r2SCAN+D3(BJ) predicts that Li3Ga2 [R-3m] has a formation energy per atom of -0.4 eV/atom. LAK predicts that rock-salt SrS [Fm-3m] has a computed E_gap of 3.2 eV. As measured, SrS (Fm-3m) has a band gap of 4.1 eV. rev-vdW-DF2 predicts that an isolated sheet of HfTaTe4 [P2/m] (3 layers) has a work function φ of 4.7 eV. r2SCAN predicts that the (100) surface plane of Pd2GeSi [P21] (9.8 Å film) (remark: doubtful: it includes the strain energy of another functional's geometry) has a surface energy of 0.6 J/m^2. MACE-MPA-0 (machine-learned potential) predicts that Li16Nb2P8O [R-3] has a modulus of rigidity (Hill average) of 29.63 GPa, a VRH-averaged elastic modulus E of 74.27 GPa, an elastic stiffness c11 of 88.62 GPa, an elastic stiffness c12 of 27.39 GPa, an elastic stiffness c13 of 32.26 GPa and an elastic stiffness c33 of 90.61 GPa. PBEsol predicts that NbS2 [P42/mnm] has a N(E) within ~0.2 eV of EF of 0.502 states/eV per atom. rev-vdW-DF2 predicts that a sheet of Fe2PCl [P4mm] (4 layers) (remark: doubtful) has a computed E_gap of 0.0 eV. r2SCAN+rVV10 gives NbWS4 [C2/m] a computed E_gap of 0.0 eV. PBE gives the (11-20) surface plane of Zr2CN [R-3m] (4.9 Å film) a mean NN distance of 2.249 Å, a vertical distance between the film's topmost and bottommost nuclei of 3.308 Å and a min. internuclear distance of 2.230 Å. rSCAN gives an indium-on-zinc substitution in B2 AuZn [Pm-3m] (1 in 16) a N(E) within ~0.4 eV of EF of 0.223 states/eV per atom. WC predicts that the (11-20) surface of AgIn [P-6m2] (9.7 Å film) (remark: doubtful: it includes the strain energy of another functional's geometry) has a surface energy of 0.6 J/m^2. HSEsol gives MnFeP2S6 [C2] a maximum atom-resolved spin moment of 4.408 Bohr magnetons.